GGA-PBEsol run on NiAl [R-3m], (11-20) surface, 4.1 Å film finished: work function = 4.41 eV [experiment: NiAl (CsCl structure (B2), Pm-3m): work function 4.81 eV ((110) face, photoemission low-energy cutoff)]
GGA-PBE run on CdTiCl6, sheet finished: ionization potential = 7.67 eV
GGA-PBE run on CuSr2O3(100) [Immm], 5.3 Å slab finished: surface energy = 1.48 J/m²
GGA-PBE run on Ga5InP3As3 [P31m] finished: volume = 23.1 Å³ per atom
r²SCAN run on AlIn2GaP4 [Pm] finished: shear modulus (Hill average) = 42.16 GPa, Young's modulus (Hill average) = 107.1 GPa, energy of mixing from In3GaP4 and Al3GaP4 in the Pm structure = -1.629 meV/atom, Poisson's ratio (Hill average) = 0.270, Vickers hardness (empirical estimate) = 6.367 GPa, longitudinal speed of sound in a polycrystal = 5.732 km/s
GGA-PBE run on D022 Ni3V(100), 8.7 Å slab (remark: doubtful: it includes the strain energy of another functional's geometry) finished: surface energy = 2.67 J/m²
MS2 run on rutile GeO2 [P42/mnm], (001) surface, 8.7 Å film finished: ionization potential = 7.33 eV
PET-OMat-S (machine-learned potential) run on CuPt-ordered Al0.5Ga0.5As finished: volume = 23.7 Å³ per atom
HSE06 run on ordered Sc0.5In0.5N(110) [P4/mmm], 9.1 Å slab finished: computed band gap = 0.79 eV
LDA run on Ni5Pd2(100) [C2/m], 8.0 Å slab (remark: doubtful: it includes the strain energy of another functional's geometry) finished: surface energy = 2.95 J/m²
GGA-PBEsol run on NaSbSeTe(11-20) [R3m], 4.2 Å slab finished: surface energy = 0.24 J/m²
HSE06@PBE run on Zn4SSe2Te [P3m1], neutral S self-interstitial, cell size N_atoms = 32 finished: computed widest gap near the Fermi level = 1.241 eV, computed gap between filled and empty levels = 1.241 eV